Simulation summary

Task: estimate the rVV10 result for AuC4N3 (#46) (remark: doubtful: it relaxed to a cell whose proportions differ from the given one's by over 8%).
Answer: cell volume per atom 15.2 A^3/atom

Q: What does hybrid DFT (HSE06) give for In2Al5Sb4As3 (#160) (under an applied pressure of 3 GPa)?
A: The ΔV/V_0 is -4.522 %.

Q: What does DFT (PBEsol) give for TaNi6Sn (#123) (+2% (110) biaxial strain) (remark: without LO-TO splitting)?
A: The highest-frequency Γ mode without LO–TO splitting is 254 cm-1.

Q: What does hybrid DFT (HSE06) give for MgIn3 (#139)?
A: The cell volume per atom is 24.7 A^3/atom.

Task: estimate the r2SCAN+D3(BJ) result for CdHg2S2Se (#36).
Answer: ΔE_f -0.43 eV per atom

Task: estimate the PET-OMAD-S (machine-learned potential) result for CaZnGa (#194).
Answer: ΔE_f -0.42 eV per atom

Q: What does SevenNet-0 (machine-learned potential) give for ZrNbMo (#74)?
A: The lowest zone-center optical phonon frequency (negative if imaginary) is 18.85 cm-1.

Q: What does r2SCAN+SOC give for BaSi (#62)?
A: The cell volume per atom is 31.3 A^3/atom.
When BaSi (Cmcm) is measured, the volume is 30.97 Å³/atom (diffraction).

Task: estimate the GW (G0W0@PBE) result for half-Heusler LiZnAs.
Answer: calculated E_g^dir 1.450 eV
Experimentally, it has a band gap of 1.51 eV.

Q: What does WC give for Na4AuBr2Cl (#10)?
A: The calculated VBM–CBM gap is 2.43 eV.

Task: estimate the DFT (PBEsol) result for KZn2BO3Cl2 (#155) (+1.5% (0001) biaxial strain).
Answer: cell volume per atom 20.7 A^3/atom

Q: What does DFT (r2SCAN) give for Zr2AlN (#12)?
A: The cell volume per atom is 16.4 A^3/atom.